GaB3N3P (#25)
functional: rev-vdW-DF2
cell volume per atom: 11.8 Å³/atom

ordered In0.25Ga0.25Al0.5P (#160), -3% (0001) biaxial strain, out-of-plane dimension fixed
functional: GGA-PBEsol
average distance from each atom to its closest neighbor: 2.343 Å
smallest first-neighbour distance of aluminum: 2.321 Å
maximum first-shell bond length around aluminum: 2.337 Å

cadmium arsenide CdAs (#61)
functional: LAK
remark: doubtful: it includes the strain energy of another functional's geometry
E_form: -0.16 eV/atom

ordered W0.5Mo0.5S3 (#123), 4 GPa
functional: rSCAN
remark: doubtful
electronic density of states near the Fermi level (within about 0.2 eV): 0.568 states/eV per atom

rock-salt InTe, -3% [001] uniaxial strain, lateral dimensions fixed
functional: PET-OMat-S (machine-learned potential)
remark: without LO-TO splitting
highest phonon wavenumber at q = 0 (without LO–TO splitting): 103 1/cm

Pt-Ni compound PtNi5 (#12)
functional: MACE-MPA-0 (machine-learned potential)
remark: without LO-TO splitting
highest phonon wavenumber at q = 0 (without LO–TO splitting): 261 1/cm

Y4Bi2NbSbO14 (#12)
functional: GGA-PBE
E_form: -2.59 eV/atom

TiSiO4 (I41md)
functional: r²SCAN
remark: doubtful: it includes the strain energy of another functional's geometry
E_form: -3.05 eV/atom

tetragonal BaTiO3, (001) in-plane biaxial strain of +0.5%
functional: PBEsol+U
cell volume per atom: 12.8 Å³/atom
expt.: unstrained BaTiO3 (P4mm): volume = 12.85 Å³/atom (diffraction)

ZrSiC2 (#186), -3% (0001) biaxial strain, out-of-plane dimension fixed
functional: optB88-vdW
calculated band gap: 0.76 eV

GaAl2 (P-3m1), +1.2% biaxial strain in the (0001) plane
functional: r²SCAN
cell volume per atom: 16.3 Å³/atom

trigonal Te (P3121)
functional: r2SCAN+rVV10
elastic stiffness coefficient c33: 71.89 GPa
elastic stiffness coefficient c44: 32.53 GPa
Poisson's ratio from the Hill-averaged bulk and shear moduli: 0.224
longitudinal acoustic velocity (polycrystalline average): 2.706 km s⁻¹
polycrystalline transverse sound velocity: 1.613 km s⁻¹
θD from the mean sound velocity: 163.6 K
expt.: C33 = 71.7 GPa (single crystal), C44 = 31.4 GPa (trigonal, single crystal), Poisson's ratio = 0.33 (hexagonal), longitudinal speed of sound = 2610 m/s (hexagonal, 293 K), transverse speed of sound = 1.41 km/s (polycrystal, 98% dense, ultrasonic pulse-echo), Debye temperature = 153 K (low temperature limit)

ordered ZnS0.8Se0.2 (#160), 3 GPa
functional: GGA-PBEsol
average electron effective mass: 0.16 m₀

manganese tin sulfide Mn2SnS4 (#65), (001) in-plane biaxial strain of -2.4%
functional: GGA-PBEsol
remark: doubtful
electronic density of states near the Fermi level (within about 0.2 eV): 0.137 states/eV per atom

tantalum tin sulfide TaSnS4 (#65)
functional: GGA-PBEsol
calculated density: 5.445 g/cm³
average distance from each atom to its closest neighbor: 2.450 Å
cell length a: 8.316 Å
unit-cell edge length b: 8.469 Å
unit cell dimension c: 3.705 Å
average nearest-neighbor distance at the 6-coordinate Ta site: 2.441 Å

β′-ZnAg
functional: SevenNet-l3i5 (machine-learned potential)
cell volume per atom: 16.3 Å³/atom
expt.: volume = 15.72 Å³/atom (diffraction)

InN (F-43m), -2% biaxial strain in the (001) plane
functional: HSEsol
calculated lowest direct bandgap: 0.469 eV
expt.: unstrained InN (zincblende, F-43m): band gap = 0.61 eV (direct)

lead zirconium titanium oxide Pb3ZrTi2O9 (#65)
functional: LDA
cell volume per atom: 12.5 Å³/atom

CdMnGeO5 (#15)
functional: PBE+U
net spin moment: 0.38 μB per atom

indium vanadium nitride In3V3N8 (#174), (0001) in-plane biaxial strain of -2.4%
functional: GGA-PBE
cell volume per atom: 14.8 Å³/atom

cubic antiperovskite Ni3GaN, lattice parameters set to Mn3GaN values
functional: AM05
electronic density of states near the Fermi level (within about 0.2 eV): 0.384 states/eV per atom
highest spin moment of any atom: 0.000 μ_B

L10 PtZn (P4/mmm), -1.2% biaxial strain in the (001) plane
functional: GGA-PBE
softest optical mode frequency at q = 0 (negative if unstable): 143.8 1/cm

GeSb2Te4, sheet
functional: MS2
remark: doubtful
CBM depth below vacuum: 4.66 eV

Al3AsSb2 (I-4m2)
functional: GGA-PBE
average electron effective mass: 0.11 m₀

HgZnSe2 (R3m), +1% biaxial strain in the (0001) plane
functional: Stillinger-Weber (force field)
energy difference ΔE with respect to the unstrained lattice: 1.756 meV/atom
⟨σ∥⟩ (tension positive): 1.104 GPa

Ru-Co-Ni compound Ru2CoNi (#166), (11-20) in-plane biaxial strain of -1.2%
functional: revPBE
calculated band gap: 0.00 eV

ordered W0.25Mo0.75Se0.5Te1.5 (#156), (0001) in-plane biaxial strain of +2.4%
functional: rVV10
cell volume per atom: 26.1 Å³/atom

In2CO (#156)
functional: GGA-PBEsol
cell length a: 3.658 Å
unit cell dimension c: 5.611 Å
calculated density: 6.579 g/cm³
average distance from each atom to its closest neighbor: 2.181 Å

quartz (SiO2) (#154), +2% (0001) biaxial strain, out-of-plane dimension fixed
functional: non-SCC DFTB (tight binding)
energy difference ΔE with respect to the unstrained lattice: 2.242 meV/atom
⟨σ∥⟩ (tension positive): 1.409 GPa

indium silver oxide InAg3O2 (#67), 4 GPa
functional: r²SCAN
cell length a: 6.166 Å
unit-cell edge length b: 8.335 Å
unit cell dimension c: 7.783 Å
calculated density: 7.811 g/cm³
average distance from each atom to its closest neighbor: 2.114 Å
smallest first-neighbour distance of silver: 2.087 Å

SnHgSeTe, two-dimensional (2D) nanosheet
functional: PET-OMAD-S (machine-learned potential)
remark: doubtful: it relaxed to a cell whose proportions differ from the given one's by over 8%
average in-plane Young's modulus of the sheet: 17.16 N/m

Ti-W-Ir compound TiWIr2 (#123)
functional: MACE-MPA-0 (machine-learned potential)
GH: 98.71 GPa
Young's modulus (Voigt–Reuss–Hill average): 262.1 GPa
elastic stiffness coefficient c11: 489.0 GPa
elastic stiffness coefficient c12: 127.3 GPa
elastic stiffness coefficient c13: 171.1 GPa
elastic stiffness coefficient c33: 373.0 GPa